DFT results

HSE06+D3 gives C₆H₆N₂O₄S (Cc) a volume of 10.1 Å³/atom. In the lab, it shows a volume of 10.65 Å³/atom (291 K, diffraction). PBEsol0 gives C₃H₃BrN₂S₃ (P2₁/m) a calculated band gap of 2.96 eV. GGA-PBEsol gives YRu₂BP (Cmcm) a volume of 14.7 Å³/atom. M05 predicts that Cd5HgSTe5 (Pmm2) (remark: doubtful: the result may have an error that comes from the set-up or the analysis) has an onset of strong absorption (10 per μm) of 2.864 eV.